{"formula": "Hg2ZnSeTe2", "sg": "Imm2", "case": "at 3 GPa", "xc": "rev-vdW-DF2", "remark": "without LO-TO splitting", "highest Γ-point phonon frequency [cm-1]": 196}
{"formula": "PbSnK4Se2Te2", "sg": "Pm", "xc": "DFT (PBEsol)", "remark": "without LO-TO splitting", "highest Γ-point phonon frequency [cm-1]": 214}
{"formula": "Nb3Au2", "sg": "I4/mmm", "case": "-1.2% biaxial strain in the (001) plane", "xc": "DFT (r2SCAN)", "remark": "without LO-TO splitting", "highest Γ-point phonon frequency [cm-1]": 248}
{"formula": "AlGa3BSb5", "sg": "Imm2", "xc": "DFT (r2SCAN)", "remark": "without LO-TO splitting", "highest Γ-point phonon frequency [cm-1]": 493}
{"formula": "InZnPtBa", "sg": "R3m", "xc": "PET-OMAD-S (machine-learned potential)", "remark": "without LO-TO splitting", "highest Γ-point phonon frequency [cm-1]": 184}
{"formula": "HgAg2SiSeTe3", "sg": "Cm", "xc": "MACE-MPA-0 (machine-learned potential)", "remark": "without LO-TO splitting", "highest Γ-point phonon frequency [cm-1]": 323}
{"formula": "AlCa3", "sg": "Pm-3m", "xc": "vdW-DF3-opt1", "remark": "without LO-TO splitting", "highest Γ-point phonon frequency [cm-1]": 219}
{"formula": "CrBaF6", "sg": "R-3m", "case": "+1% equibiaxial strain in (0001), other strain components zero", "xc": "MACE-MPA-0 (machine-learned potential)", "remark": "without LO-TO splitting", "highest Γ-point phonon frequency [cm-1]": 541}
{"formula": "Zn3Pd2", "sg": "R-3m", "xc": "PET-MAD-S 1.6 (machine-learned potential)", "remark": "without LO-TO splitting", "highest Γ-point phonon frequency [cm-1]": 203}
{"formula": "VRuHfSi2", "sg": "I-4m2", "xc": "MACE-MPA-0 (machine-learned potential)", "remark": "without LO-TO splitting", "highest Γ-point phonon frequency [cm-1]": 483}
{"formula": "Hg3Cd2STe4", "sg": "R3m", "xc": "DFT (r2SCAN)", "remark": "without LO-TO splitting", "highest Γ-point phonon frequency [cm-1]": 261}
{"formula": "NO2", "sg": "Im-3", "case": "under 2 GPa", "xc": "r2SCAN+D3(BJ)", "remark": "without LO-TO splitting", "highest Γ-point phonon frequency [cm-1]": 1810, "experimental value": "NO2 (Im-3) at ambient pressure: highest zone-centre phonon = 1724 cm⁻¹ (Raman)"}
{"formula": "PdNbTi2", "sg": "Fm-3m", "xc": "SevenNet-0 (machine-learned potential)", "remark": "without LO-TO splitting", "highest Γ-point phonon frequency [cm-1]": 126}
{"formula": "ScTiFe4", "sg": "F-43m", "xc": "SevenNet-0 (machine-learned potential)", "remark": "without LO-TO splitting", "highest Γ-point phonon frequency [cm-1]": 350}
{"formula": "Ag3WO3F3", "sg": "R3", "xc": "hybrid DFT (HSE06)", "remark": "without LO-TO splitting", "highest Γ-point phonon frequency [cm-1]": 920}
{"formula": "SnPdSe4", "sg": "C2/m", "xc": "HSE06+D3(BJ)", "remark": "without LO-TO splitting", "highest Γ-point phonon frequency [cm-1]": 265}